Computed values

At the PBEsol level, PbZn5Te6 (P3m1) shows a mh* (harmonic average over directions) of 0.318 m₀.

At the HSE06 level, orthorhombic tridymite (silica) (C2221, no. 20) ([001], [100] shear strain component = +5.4%) (remark: doubtful) shows a mh* (harmonic average over directions) of 2.056 m₀.

According to r2SCAN, cristobalite-type germanium dioxide (P41212, no. 92) (uniaxial strain ε = -1.6% along [110]) has a mh* (harmonic average over directions) of 2.645 m₀, a total energy per atom referenced to zero strain of 0.387 meV per atom and a uniaxial normal stress (compression negative) of -0.521 GPa.

At the vdW-DF2 level, magnesium zirconate (P4mm, no. 99) (remark: doubtful) shows a mh* (harmonic average over directions) of 1.843 m₀.

At the PBEsol level, gadolinium vanadate (P4/nbm, no. 125) (remark: doubtful) shows a mh* (harmonic average over directions) of 1.970 m₀.

At the rev-vdW-DF2 level, FeC4O4 (Ibam, no. 72) (uniaxial strain ε = -1% along [100]) shows a mh* (harmonic average over directions) of 2.423 m₀, a total energy per atom referenced to zero strain of 0.226 meV per atom and a uniaxial normal stress (compression negative) of -0.236 GPa.

At the r2SCAN level, Cu2ZnSiSe2Te2 (C2, no. 5) shows a mh* (harmonic average over directions) of 0.268 m₀, an isotropic shear modulus μ (Hill approximation) of 29.28 GPa, a polycrystalline Young's modulus (Hill) of 76.05 GPa, a Poisson's ratio from the Hill-averaged bulk and shear moduli of 0.299 and a longitudinal sound velocity vl (polycrystalline) of 4.292 km/s.

At the TPSS level, cinnabar (mercury sulfide) (P3221, no. 154) (under an applied pressure of 1.5 GPa) shows a mh* (harmonic average over directions) of 1.100 m₀.

According to PBEsol, AgCd2AlTe4 (I-42m, no. 121) has a mh* (harmonic average over directions) of 0.226 m₀, an isotropic shear modulus μ (Hill approximation) of 15.60 GPa, a polycrystalline Young's modulus (Hill) of 41.96 GPa, a C11 of 58.73 GPa and a C12 of 38.39 GPa.

According to r2SCAN, Sr2BiI (R-3m, no. 166) has a mh* (harmonic average over directions) of 0.456 m₀, an isotropic shear modulus μ (Hill approximation) of 13.65 GPa, a polycrystalline Young's modulus (Hill) of 34.09 GPa, a C11 of 45.53 GPa and a C12 of 14.54 GPa.

At the AK13 level, WSe2 (P-6m2) (remark: doubtful) shows a mh* (harmonic average over directions) of 0.660 m₀. When WSe2 (1H monolayer, P63/mmc) is measured, the hole mass is 0.4 m_e (monolayer, doped, scanning SET compressibility).

At the PBEsol level, LaAlTa2O8 (P2) (remark: doubtful) shows a mh* (harmonic average over directions) of 2.437 m₀.